Calculated properties

compound & space group & case & experiment & theory & remark & result \\
\hline
TaNbAl6 & C2/m & Sn substituting for Al (site 3 of 7), 4.17% Sn & - & DFT (PBEsol) & - & average DOS within approximately ±0.4 eV of the Fermi level 0.189 states/eV per atom \\
Ta2TiC3 & P-3m1 & (10-10) surface, 5.4 Å film & - & DFT (PBEsol) & - & mean nearest-neighbour distance 2.013 Å; film thickness (nucleus to nucleus) 4.181 Å; minimum nearest-neighbour distance 1.992 Å \\
WMoS$_3$Se & - & substitutional scandium on the molybdenum site (Sc$_\text{Mo}$) in a sheet, 25% Sc doping & - & r2SCAN meta-GGA & doubtful: the moment doesn't fit the electron count, so bands are partly filled on this k-mesh & total spin magnetic moment of the cell 0.556 Bohr magnetons; maximum spin magnetic moment on a single atom 0.194 Bohr magnetons \\
ZrWTe$_8$ (110) surface & P422, No. 89 & t$_{film}$ = 18.3 Å & - & DFT (PBE) & - & work function 3.96 eV \\
MoN (molybdenum mononitride) & P6$_3$/mmc, No. 194 & neutral molybdenum vacancy (V$_\text{Mo}$) (site 2 of 2), supercell size: 32 atoms & - & DFT (PBEsol) & - & average DOS within approximately ±0.4 eV of the Fermi level 0.400 states/eV per atom \\
Hf$_2$CSn MAX phase & - & neutral tin vacancy (V$_\text{Sn}$), 32-atom supercell, referenced to the pure elements & - & DFT (PBEsol) & - & formation energy 2.57 eV \\
Al4Zr2C5 & R-3m & neutral C vacancy (next to 3 Al and 3 Zr), 44-atom cell & - & DFT (PBEsol) & - & avg. 1NN radial relaxation around the defect (+ outward, − inward) 0.100 Å; maximum host-atom displacement 0.141 Å \\
B2 TiCo & Pm-3m & - & - & r2SCAN meta-GGA & - & magnetic moment 0.45 μB per atom \\
Ru$_2$Ni & P-3m1, No. 164 & - & - & DFT (PBEsol) & - & lattice parameter a 2.628 Å; lattice constant c 6.299 Å; volumetric mass density 11.50 g/cc; mean nearest-neighbour distance 2.590 Å; minimum nearest-neighbour distance 2.590 Å \\
LaPd2In & P63/mmc & (10-10) surface, 4.0 Å film & - & DFT (PBE) & - & work function 3.07 eV \\
C15 ZrV$_2$ & Fd-3m, No. 227 & substitutional tantalum on the vanadium site (Ta$_\text{V}$), 1-in-16 replacement & - & RPBE & doubtful: it includes the strain energy of another functional's geometry & substitution energy E$_{sub}$ 0.01 eV \\
rock-salt ZrN & Fm-3m & (110) surface, 8.1 Å film & - & AM05 & - & average DOS within approximately ±0.2 eV of the Fermi level 0.475 states/eV per atom \\
SnSi3 & P3m1 & (11-20) surface, 6.1 Å film, hydrogen-capped & - & DFT (PBE) & - & ionization energy 5.13 eV \\
Na$_2$TaNbO$_6$ & P4/m, No. 83 & - & - & optB88-vdW & doubtful: it includes the strain energy of another functional's geometry & alloy formation enthalpy from the P4/mbm parent compounds NaTaO$_3$ and NaNbO$_3$ 0.169 meV atom⁻¹ \\
GaVC2 & R3m, no. 160 & neutral missing C atom (Va_C) (next to 1 Ga and 3 V), 28-atom supercell, referenced to the pure elements & - & PBE+rVV10L & doubtful: it includes the strain energy of another functional's geometry & formation energy 1.55 eV \\
TaNbAsP & Imm2 & - & - & DFT (PBEsol) & - & B$_0$ 196 GPa \\
Na$_3$ClI$_2$ & P-3m1, No. 164 & - & - & PET-MAD-S 1.6 (machine-learned potential) & - & heat of formation -1.75 eV per atom \\
Ni$_2$AuAg (010) surface & C2/m, No. 12 & t$_{film}$ = 5.5 Å & - & DFT-LDA & - & average DOS within approximately ±0.2 eV of the Fermi level 1.522 states/eV per atom; spin polarisation of the electronic states near the Fermi level -71.04 %; maximum spin magnetic moment on a single atom 0.606 Bohr magnetons \\
HfTiTa$_2$Si$_8$ & Cm, No. 8 & - & - & DFT (PBEsol) & - & V/N 14.8 Å³/atom \\
W$_2$Cr$_5$ (110) surface & C2/m, No. 12 & t$_{film}$ = 12.0 Å & - & DFT (PBEsol) & doubtful & average DOS within approximately ±0.2 eV of the Fermi level 0.925 states/eV per atom \\
beta-Sn & I41/amd & (110) surface, 6.2 Å film & Sn (I41/amd): mean surface energy 0.68 J/m² (at the melting point) & LDA (VWN) & doubtful: it includes the strain energy of another functional's geometry & surface energy 0.80 J/m2 \\
HfZrO$_4$ (HZO) & I4$_1$/a, No. 88 & - & - & DFT (PBEsol) & - & lattice parameter a 5.057 Å; lattice constant c 10.34 Å \\
Bi$_2$FeAlO$_6$ & R3, No. 146 & - & - & TPSS & - & maximum spin magnetic moment on a single atom 3.987 Bohr magnetons \\
WO3 & Pm-3m & - & WO3 (P21/c): volume 13.24 Å³/atom (diffraction) & r2SCAN meta-GGA & - & V/N 13.7 Å³/atom \\